Simulation summary

| Formula | Space group | System | Theory | Remark | Result | measured |
|---|---|---|---|---|---|---|
| monoclinic Ni$_{4}$Pt$_{3}$ (100) surface | C2/m, no. 12 | 10.7 Å slab | DFT-PBE | - | mean distance to the nearest neighbour 2.523 Å; distance between the film's outermost nuclei 9.933 Å; shortest distance between two atoms 2.456 Å | - |
| monoclinic ZnSn$_{5}$O$_{6}$ | Pm, no. 6 | isolated sheet, N = 2 layers | DFT (LDA) | doubtful | ionization potential 4.6 eV | - |
| CrSi2-type niobium digermanide (0001) surface | - | 4.5 Å slab | PBE+rVV10L | - | calculated band gap 0.0 eV | bulk NbGe2 (CrSi2 type, P6222): band gap 0 eV (metallic, no gap) |
| TiSb2 | I4/mcm | Sn substituting for Sb, 1 in 16 | DFT-r2SCAN | doubtful: the average over energy may be far from the value at the Fermi level itself, and can even change the other way | density of states within about 0.4 eV of the Fermi level 0.402 states/eV per atom | - |
| tetragonal ordered AlSb$_{0.5}$P$_{0.5}$ | P-4m2, no. 115 | neutral V$_{Sb}$ center, 32-atom supercell, elemental reference states | DFT-PBE | - | defect formation energy 2.3 eV | - |
| hexagonal Ni$_{2}$PtFe (11-20) surface | P-6m2, no. 187 | 3.9 Å slab | EAM (force field) | - | surface energy 2.3 J/m² | - |
| thortveitite-type cadmium diarsenate (110) surface | - | 16.7 Å slab | PBE+D3 | - | calculated smallest direct gap 1.946 eV | - |
| rhombohedral Sn$_{2}$CGe | R3m, no. 160 | - | DFT-PBEsol | - | lattice constant a 3.896 Å; lattice constant c 19.92 Å; density 6.129 g/cm³; mean distance to the nearest neighbour 2.318 Å; mean distance from Sn to its nearest neighbour 2.264 Å | - |
| rock salt tin(II) selenide (001) surface | - | 6.0 Å slab | RPBE | - | ionization potential 4.3 eV | SnSe (orthorhombic (GeS-type, Pnma)): ionisation energy 4.92 eV ((100) face, XPS secondary cut-off) |
| fcc copper (001) surface | - | 3.6 Å slab | DFT-PBE | - | work function 4.7 eV | work function 4.59 eV (fcc, single crystal, (001) face) |
| rhombohedral Si$_{2}$CGe | R3m, no. 160 | - | DFT-PBEsol | - | density of states within about 0.4 eV of the Fermi level 0.142 states/eV per atom | - |
| cubic HfSr$_{2}$SiO$_{6}$ (110) surface | Fm-3m, no. 225 | 5.5 Å slab | DFT-r2SCAN | - | ionization potential 4.9 eV | - |